First-principles data

monoclinic NaOH, -2% (001) biaxial strain by GGA-PBEsol (remark: without LO-TO splitting) => top zone-centre optical mode 3675 cm^-1
rocksalt KCl, P = 4 GPa by MACE-MPA-0 (machine-learned potential) (remark: without LO-TO splitting) => top zone-centre optical mode 180 cm^-1 [measured: KCl (Fm-3m) at ambient pressure: highest zone-centre phonon = 145.4 cm⁻¹]
BaPbSn2O6 (space group Amm2), +1% biaxial strain in the (001) plane, other dimensions held by r²SCAN (remark: without LO-TO splitting) => top zone-centre optical mode 666 cm^-1
C11b Hf$_{2}$Cu, +0.8% (001) biaxial strain by r²SCAN (remark: without LO-TO splitting) => top zone-centre optical mode 163 cm^-1